Calculated properties

B3LYP gives monoclinic Cu3AsSe2S2 (C2) a calculated bandgap of 0.83 eV.
Boltzmann equation in r2SCAN gives cubic Mg3GaN (Pm-3m) (remark: without scattering by electrons; metallic, and in good metals electrons carry most of the heat; the lattice part leaves out scattering by electrons, so may be too high) an electronic thermal conductivity at 300 K from the Wiedemann–Franz law (r2SCAN) of 55.00 W/(m·K), a ratio of κL in the most conductive direction to that in the least conductive at 300 K (Boltzmann transport, r²SCAN) of 1.00, a lowest principal lattice thermal conductivity at 300 K from the phonon Boltzmann equation with r2SCAN force constants of 7.96 W/(m·K) and a mean phonon thermal conductivity at 300 K calculated with the r2SCAN functional of 7.96 W/(m·K).
r2SCAN, with independent particles gives Pd2Si (P-62m) an optical constant k of the film at 365 nm of 2.55 and a film RI at 365 nm of 2.15.
DFT (r2SCAN) predicts that CaCu5-type LaNi5 has a cell volume per atom of 14.0 Å³/atom. When LaNi5 (P6/mmm) is measured, the volume is 14.42 Å³/atom (diffraction).
DFT (r2SCAN) predicts that cubic Sr6Sn2ON (Fm-3m) has a formation energy per atom of -1.26 eV/atom.
AMSET without the carriers' screening of phonons (r2SCAN's bands fitted to HSE06's, with spin-orbit coupling) predicts that Ca3(BO3)P (P63/mmc) has an AMSET-calculated hole mobility μh at 900 K of 1 cm2/V·s, a maximum p-type power factor at 900 K from AMSET of 5.8 μW/(cm K²), a thermoelectric power from AMSET for 10¹⁹ holes/cm³ at 900 K of 648 uV/K, a ZT_max (p-type, T = 900 K, κph assumed) of 0.47, a μh (AMSET, 900 K, second-best axis) of 0.0 cm2/V·s and a hole POP scattering rate at 900 K (undoped crystal) of 974.9 per ps.
hybrid DFT (HSE06) gives hexagonal ZnSe a lattice thermal conductivity (LTC) along the highest-LTC direction, HSE06-BTE, 300 K of 17.11 W/(m·K).
r2SCAN+rVV10 predicts that monoclinic Ge2S3 (C2/m) (temperature: 300) has a vdW-corrected r2SCAN phonon thermal conductivity κph in the direction of best heat conduction at 300 K of 2.8 W/(m·K), a mean κ_lat at 300 K with no phonon–isotope scattering (r2SCAN phonon BTE) of 1.96 W/(m·K), a r2SCAN BTE 4ph share of heat-carrying phonon scattering at T = 300 K of 24.1 %, a κ-weighted median phonon MFP (r2SCAN, BTE, 300 K) of 9.8 nm, an a-axis lattice thermal conductivity at 300 K (r2SCAN, phonon BTE) of 2.24 W/(m·K) and a κL along b at 300 K (r2SCAN, phonon BTE) of 2.82 W/(m·K).
DFT (r2SCAN) gives SrZnGa (P63/mmc) (remark: the magnetic order is undecided) a maximum local magnetic moment of 0.07 μB, a saturation magnetization of 0.05 T, a Fermi-level spin polarization magnitude of 3 % and an energy change from FM to the most stable non-FM ordering of 0.0 meV per magnetic atom.
r2SCAN+rVV10, without spin-orbit coupling, over all directions predicts that cubic antiperovskite Ca3PN has an effective mass of electrons of 0.39 m₀.
r2SCAN+rVV10 predicts that cubic AgPd3S4 (Pm-3n) has a formation energy per atom of -0.27 eV/atom.
DFT (r2SCAN) predicts that the (111) surface plane of half-Heusler TiNiSn (no spin) has a specific surface energy of 1.86 J/m^2.